Simulation summary

CuAl3 (space group Pm-3m) | r2SCAN+rVV10 | DOS within ~0.2 eV of E_F 0.343 states/eV per atom | mean magnitude of the group velocity on the Fermi surface 12.45 10⁵ m/s | Drude ħω_p (rms average over x, y and z) 10.69 eV | ρ × λ (directional average) 6.035 10⁻¹⁶ Ω m²
In₂O₃ (space group C2/m, no. 12) | DFT-r2SCAN | average electronic part of the relative permittivity 4.852 | directionally averaged long-wavelength refractive index 2.203 [observed: In2O3 (Ia-3): refractive index = 2.0778 (at 643.8 nm, minimum-deviation prism); In2O3 (bixbyite, Ia-3): electronic permittivity = 4.6]